Simulation summary

When tin dioxide (P63mc) (under biaxial strain of +1.5% in the (0001) plane) is calculated with PBE+D3, the total energy per atom referenced to zero strain is 5.370 meV/atom and the average of the two in-plane principal stresses (tension taken as positive) is 4.288 GPa. We ran DFT (PBE) on Cd4Hg2S3Se3 (P-3m1) and found that its average volume per atom is 23 A^3/atom. When CdSn2O5 (Cmcm) is calculated with DFT (PBE), the CBM effective mass is 0.17 m0. In the lab, LiMnO2 (Pmmn) at ambient pressure shows an ordered moment of 3.69 μB (for Mn, 11 K, neutron powder diffraction). When lithium manganese(III) oxide (P2/c) (under 6 GPa pressure) is calculated with TPSS, the largest on-site spin moment is 3.090 μ_B. When ordered Sc0.5Al0.5N (Pmmn) is calculated with DFT (PBE), the density ρ is 4.123 g/cm3, the average nearest-neighbor distance is 2.088 Å, the unit-cell edge length a is 3.025 Å, the b-axis length is 4.406 Å, the c-axis length is 6.042 Å and the mean distance d_avg of the 6 nearest atoms from the Al site is 2.111 Å. When MnFeNi (P3m1) is calculated with DFT (PBE), the average volume per atom is 11 A^3/atom. When TiSi3O8 (C2/m) (under biaxial strain of +0.75% in the (010) plane) is calculated with DFT (PBE), the theoretical energy band gap is 1.8 eV. We ran PET-MAD-S 1.6 (machine-learned potential) on InGaAlSb3 (P3m1) and found that its average volume per atom is 31 A^3/atom. We ran PET-OMat-S (machine-learned potential) on TiMo2SnS8 (C2/m) (under biaxial strain of +0.8% in the (001) plane) and found that its total energy per atom referenced to zero strain is 0.874 meV/atom and its average of the two in-plane principal stresses (tension taken as positive) is 0.825 GPa. When ordered Hf0.25Ti0.75O2 (Immm) is calculated with DFT (PBE), the theoretical direct band gap is 2.089 eV. We ran DFT (PBEsol) on TaNb2Ru9 (P-3m1) (under biaxial strain of -1.6% in the (10-10) plane) and found that its near-Fermi-level density of states (DOS, window half-width ≈ 0.4 eV) is 1.073 states/eV per atom, its total energy per atom referenced to zero strain is 13.90 meV/atom and its average of the two in-plane principal stresses (tension taken as positive) is -9.701 GPa. We ran DFT-LDA on NiAg (P-6m2) (remark: doubtful) and found that its near-Fermi-level density of states (DOS, window half-width ≈ 0.2 eV) is 1.081 states/eV per atom, its near-EF spin polarization is -24.92 % and its largest on-site spin moment is 0.134 μ_B. When TiTaSi4 (Amm2) is calculated with DFT (PBE), the near-Fermi-level density of states (DOS, window half-width ≈ 0.2 eV) is 0.424 states/eV per atom. We ran DFT (PBE) on NbTiAl10 (P312) and found that its average volume per atom is 16 A^3/atom. We ran r²SCAN+rVV10 on InAlB2N4 (P3m1) and found that its near-Fermi-level density of states (DOS, window half-width ≈ 0.2 eV) is 0.036 states/eV per atom. We ran DFT (PBEsol) on nickel monosilicide (P63/mmc) (starting from the NiAs-type structure) and found that its near-Fermi-level density of states (DOS, window half-width ≈ 0.2 eV) is 0.422 states/eV per atom and its energy per atom referenced to the P213 structure is 20.96 meV/atom. Measurements on MgYGa (P-62m) find a volume of 22.47 Å³/atom (293 K, diffraction). We ran DFT (PBEsol) on MgYGa (P-62m) and found that its average volume per atom is 22 A^3/atom. We ran WC on FeCoPtNi (Pmmm) (+3% shear strain between [010] and [100]) and found that its theoretical energy band gap is 0.0 eV. We ran DFT-LDA on calcite-type iron borate and found that its total magnetic moment per atom is 0.0 Bohr magnetons per atom. When TiSiC2 (P63mc) (-1.5% [1-100] uniaxial strain) is calculated with GLLB-SC, the CBM effective mass is 0.50 m0. When a 2D slab of ZrSnS4 is calculated with DFT (PBEsol) (remark: doubtful: the gap is so narrow that the bands may be inverted), the CBM effective mass is 0.38 m0. We ran SevenNet-0 (machine-learned potential) on WVN2 (P-3m1) (remark: without LO-TO splitting) and found that its highest phonon wavenumber at q = 0 (without LO–TO splitting) is 603 1/cm. When CsCl-type lithium auride (Pm-3m) is calculated with DFT (PBEsol) (remark: doubtful), the unit-cell edge length a is 3.086 Å and the average nearest-neighbor distance is 2.672 Å. We ran CHGNet 0.3.0 (machine-learned potential) on orthorhombic tungsten diphosphide (under biaxial strain of +0.5% in the (100) plane) and found that its total energy per atom referenced to zero strain is 0.194 meV/atom and its average of the two in-plane principal stresses (tension taken as positive) is 0.349 GPa.